Computed values

HfTa2Zr3N6 (hafnium tantalum zirconium nitride) (space group P-6m2) / r²SCAN / density of states within about 0.4 eV of the Fermi level 0.352 states/eV per atom
Ca2O2Br2Cl (space group Cm) / r2SCAN+rVV10 / density of states within about 0.4 eV of the Fermi level 0.362 states/eV per atom
Mo3NbS2Se6 (space group P3m1) / vdW-DF3-opt2 / density of states within about 0.4 eV of the Fermi level 0.228 states/eV per atom
BaSr3Hg4In4 intermetallic (space group Pm), on the lattice of BaSr3Zn4In4 / HSE06 / density of states within about 0.4 eV of the Fermi level 0.396 states/eV per atom
CdHg3Tl4Cl4 (cadmium mercury thallium chloride) (space group I-42m) / HSE06 / density of states within about 0.4 eV of the Fermi level 0.077 states/eV per atom / energy of mixing from HgTlCl and CdTlCl in the P4/nmm structure 0.471 meV/atom
CdInGa4 intermetallic (space group I-4m2) / PBEsol+D3(BJ) / density of states within about 0.4 eV of the Fermi level 0.382 states/eV per atom
Ti2Co2NiAl intermetallic (space group P2/m) / r²SCAN / density of states within about 0.4 eV of the Fermi level 0.804 states/eV per atom
magnesiocoulsonite (V2MgO4) / GGA-PBEsol (remark: not the ground state) / density of states within about 0.4 eV of the Fermi level 0.647 states/eV per atom / spin polarisation near the Fermi level 72.90 % / largest spin moment on one atom 1.504 μB; vs experiment: ordered moment 0.47 μB (for V, the component along c, at a low temperature, by neutron diffraction, on a single crystal)
Ba4Mg2CuAuSn4 (space group Imm2) / r2SCAN+SOC / density of states within about 0.4 eV of the Fermi level 0.674 states/eV per atom
CaLa2SnC (space group P4/mmm) / vdW-DF / density of states within about 0.4 eV of the Fermi level 0.325 states/eV per atom
PdTe3Se2 (space group P2/m) / GGA-PBEsol / density of states within about 0.4 eV of the Fermi level 0.416 states/eV per atom / shear modulus (Hill average) 20.23 GPa / Young's modulus (Hill average) 52.98 GPa / highest zone-centre vibration of the computed cell 203.5 cm⁻¹ / Poisson's ratio (Hill average) 0.310 / longitudinal speed of sound in a polycrystal 3.251 km/s
Ta4Ti4SiGe3 (space group Amm2), +2.4% biaxial strain in the (100) plane / r2SCAN-L / density of states within about 0.4 eV of the Fermi level 0.642 states/eV per atom / energy relative to the unstrained cell 19.67 meV/atom / mean in-plane stress, positive in tension 8.042 GPa
NbVAl intermetallic (space group Imma) / HSE06 / density of states within about 0.4 eV of the Fermi level 0.598 states/eV per atom / highest zone-centre vibration of the computed cell 521.5 cm⁻¹
Au6Sb3TeSe2 (space group Cm) / GGA-PBEsol / density of states within about 0.4 eV of the Fermi level 0.397 states/eV per atom / highest zone-centre vibration of the computed cell 158.9 cm⁻¹ / energy of mixing from Au2SbTe and Au2SbSe in the R3m structure 4.464 meV/atom
pyrite-type OsO2 / r²SCAN / density of states within about 0.4 eV of the Fermi level 0.495 states/eV per atom
NiCuP2 (nickel copper phosphide) (space group P-3m1) / r²SCAN / density of states within about 0.4 eV of the Fermi level 0.315 states/eV per atom